{"formula": "monoclinic Hf3N4", "sg": "No. 12", "xc": "DFT (PBEsol)", "volume [Å³ per atom]": 12.9, "experiment": "Hf3N4 (I-43d): volume 10.75 Å³/atom (diffraction)"}
{"formula": "tetragonal Pd3Co", "sg": "No. 123", "case": "ε_biax = +1% in the (001) plane", "xc": "r2SCAN meta-GGA", "volume [Å³ per atom]": 14.2}
{"formula": "PbCdSn2Sb4", "sg": "I-4", "case": "-0.8% biaxial strain in the (001) plane", "xc": "HSE06 hybrid DFT", "volume [Å³ per atom]": 37.7}
{"formula": "HfZr2S6", "sg": "C2/m", "xc": "MACE-MPA-0+D3(BJ) (machine-learned potential)", "volume [Å³ per atom]": 21.9}
{"formula": "tetragonal ordered CdSn0.5Si0.5P2", "sg": "No. 82", "case": "ε_biax = -1.2% in the (110) plane", "xc": "PET-OMat-S (machine-learned potential)", "volume [Å³ per atom]": 23.5}
{"formula": "RuRh4Al5", "sg": "P4/m", "xc": "r2SCAN meta-GGA", "volume [Å³ per atom]": 13.2}
{"formula": "NaScO2", "sg": "I41/amd", "xc": "PET-OMat-S (machine-learned potential)", "volume [Å³ per atom]": 11.6, "experiment": "NaScO2 (R-3m): volume 11.77 Å³/atom (diffraction)"}
{"formula": "tetragonal Ga2Te3", "sg": "No. 109", "case": "ε_biax = +1.5% in the (001) plane", "xc": "DFT (PBEsol)", "volume [Å³ per atom]": 35.3}
{"formula": "tetragonal ZnMnS2", "sg": "No. 115", "xc": "LDA+U", "volume [Å³ per atom]": 18.9}
{"formula": "Cu4Mg2SiGeS8", "sg": "Pm", "xc": "HSE06 hybrid DFT", "volume [Å³ per atom]": 19.3}
{"formula": "thortveitite-type Lu2Si2O7", "xc": "PET-OMAD-S (machine-learned potential)", "volume [Å³ per atom]": 12.7, "experiment": "volume 12.51 Å³/atom (293 K, diffraction)"}
{"formula": "tetragonal Hf3Si2", "sg": "No. 127", "case": "ε_biax = -0.5% in the (001) plane", "xc": "PET-OMat-S (machine-learned potential)", "volume [Å³ per atom]": 18.0}
{"formula": "tetragonal GaNi2Co", "sg": "No. 123", "xc": "SevenNet-0 (machine-learned potential)", "volume [Å³ per atom]": 11.5}
{"formula": "rhombohedral AlGa4N2As3", "sg": "No. 160", "case": "ε_biax = +1% in the (0001) plane", "xc": "DFT (PBEsol)", "volume [Å³ per atom]": 18.1}
{"formula": "Hf3VC4", "sg": "Pm-3m", "xc": "MS-PBEl", "volume [Å³ per atom]": 11.6}
{"formula": "rhombohedral ordered In0.2Al0.8As0.2Sb0.8", "sg": "No. 160", "case": "under uniaxial strain of +0.75% in the [11-20] direction", "xc": "r2SCAN meta-GGA", "volume [Å³ per atom]": 29.3}
{"formula": "triclinic ordered MgAu2Se1.5S2.5", "sg": "No. 1", "xc": "PET-OMat-S (machine-learned potential)", "volume [Å³ per atom]": 21.0}
{"formula": "orthorhombic In3SbSeS", "sg": "No. 63", "xc": "PET-OMAD-S (machine-learned potential)", "volume [Å³ per atom]": 24.6}
{"formula": "orthorhombic Hg3SSe2", "sg": "No. 44", "xc": "Stillinger-Weber (force field)", "volume [Å³ per atom]": 27.1}
{"formula": "tetragonal AlRu3Ta4", "sg": "No. 123", "xc": "AM05", "volume [Å³ per atom]": 15.8}
{"formula": "trigonal In4SnS7", "sg": "No. 164", "xc": "r2SCAN+rVV10", "volume [Å³ per atom]": 22.7}
{"formula": "orthorhombic BiIn2SbS6", "sg": "No. 31", "xc": "SOGGA", "volume [Å³ per atom]": 23.0}
{"formula": "cubic Cu3PSe4", "sg": "No. 215", "xc": "DFT (PBEsol)", "volume [Å³ per atom]": 20.2, "experiment": "Cu3PSe4 (Pmn21): volume 20.45 Å³/atom (diffraction)"}
{"formula": "rhombohedral SnInAg2Sb2", "sg": "No. 160", "case": "under uniaxial strain of -1.5% in the [0001] direction", "xc": "BEEF-vdW", "volume [Å³ per atom]": 27.3}